Simulation summary

- ZrTaTi2Si4 (space group Cmmm): PBE density of states within about 0.4 eV of the Fermi energy 0.562 states/eV per atom
- Ru₄Rh₂CoIrAl₈ (space group Cmmm): WC density of states within about 0.4 eV of the Fermi energy 0.437 states/eV per atom
- Ti₃Ta₂NbC₆ (space group P3m1), ε_biax = +0.8% in the (0001) plane: PBEsol density of states within about 0.4 eV of the Fermi energy 0.292 states/eV per atom, E_strain 2.607 meV per atom, average in-plane stress (σxx + σyy)/2 (tensile > 0) 4.814 GPa
- Ti3V2Ge3 (space group P63/mcm), +1.6% uniaxial strain along [0001]: LDA (VWN) density of states within about 0.4 eV of the Fermi energy 0.779 states/eV per atom
- Sc₂Ge₃Te₆ (space group R3m): rev-vdW-DF2 density of states within about 0.4 eV of the Fermi energy 0.248 states/eV per atom
- PdNi₅GeSi₅ (space group Pmm2): LAK density of states within about 0.4 eV of the Fermi energy 0.261 states/eV per atom
- NbMo₂WSe₈ (space group Pmm2), ε_biax = +1.5% in the (010) plane: GFN1-xTB (tight binding) density of states within about 0.4 eV of the Fermi energy 0.394 states/eV per atom, E_strain 4.345 meV per atom, average in-plane stress (σxx + σyy)/2 (tensile > 0) 2.235 GPa
- CdSnZnO₃ (space group P4mm): rev-vdW-DF2 density of states within about 0.4 eV of the Fermi energy 0.141 states/eV per atom
- Hf₂VC₃ (space group C2/m): PBE density of states within about 0.4 eV of the Fermi energy 0.375 states/eV per atom
- NbTi₂C₂Si (space group P-6m2): PBE (remark: doubtful: the average over energy may be far from the value at the Fermi level itself, and can even change the other way) density of states within about 0.4 eV of the Fermi energy 0.380 states/eV per atom
- antiperovskite Mn3GaC (space group Pm-3m), spins ferromagnetic: PBE density of states within about 0.4 eV of the Fermi energy 0.832 states/eV per atom, spin polarisation in the vicinity of the Fermi level -30.78 %, maximum local spin moment 1.257 μB; vs expt.: Mn3GaC (Pm-3m): ordered moment 1.8 μB (for Mn, neutron diffraction)
- ordered TiSi₀.₇₅Ge₀.₂₅ (space group Pmmm): PBEsol density of states within about 0.4 eV of the Fermi energy 0.632 states/eV per atom
- Ta₃Ti₂WN₆ (space group P3), ε_biax = +1.2% in the (0001) plane: PBE density of states within about 0.4 eV of the Fermi energy 0.143 states/eV per atom, E_strain 6.274 meV per atom, average in-plane stress (σxx + σyy)/2 (tensile > 0) 7.583 GPa
- Ta₂PtNiSi₂ (space group P2₁/m): r2SCAN+rVV10 density of states within about 0.4 eV of the Fermi energy 0.412 states/eV per atom
- Ta3NbN4 (space group Pmm2): PBEsol density of states within about 0.4 eV of the Fermi energy 0.172 states/eV per atom, E − E(Imm2 ordering) 0.273 meV per atom
- ZrSnH2 (space group Pmm2): PBE density of states within about 0.4 eV of the Fermi energy 0.354 states/eV per atom
- LiCo₆P₄ (space group P-6m2): LDA density of states within about 0.4 eV of the Fermi energy 0.566 states/eV per atom
- Hf₂Zr₅CN₆ (space group Cm), ε_biax = -1.2% in the (001) plane: PBE density of states within about 0.4 eV of the Fermi energy 0.282 states/eV per atom
- HfTi₂VO₈ (space group P2), uniaxially strained by +2% along [010], zero transverse strain: LDA (remark: doubtful) density of states within about 0.4 eV of the Fermi energy 0.279 states/eV per atom, spin polarisation in the vicinity of the Fermi level 80.82 %
- MnS₂ (manganese disulfide) (space group Fd-3m): r2SCAN density of states within about 0.4 eV of the Fermi energy 0.169 states/eV per atom, spin polarisation in the vicinity of the Fermi level 26.95 %, maximum local spin moment 3.108 μB; vs expt.: MnS2 (pyrite, Pa-3): ordered moment 5 μB (for Mn)
- GePtS₂Se₂ (space group P3m1), (0001)-plane biaxial strain: +3%, cell clamped out of plane: optB88-vdW (remark: doubtful: the average over energy may be far from the value at the Fermi level itself, and can even change the other way) density of states within about 0.4 eV of the Fermi energy 0.193 states/eV per atom
- HfV₂H₄ (space group I4₁/a), ε_biax = +2% in the (100) plane: PBE density of states within about 0.4 eV of the Fermi energy 0.501 states/eV per atom, E_strain 4.641 meV per atom, average in-plane stress (σxx + σyy)/2 (tensile > 0) 4.615 GPa
- SbI4 (space group Imma): PBE (remark: doubtful) density of states within about 0.4 eV of the Fermi energy 0.709 states/eV per atom
- PbSi₂Ge₃ (space group Cm): PBE density of states within about 0.4 eV of the Fermi energy 0.124 states/eV per atom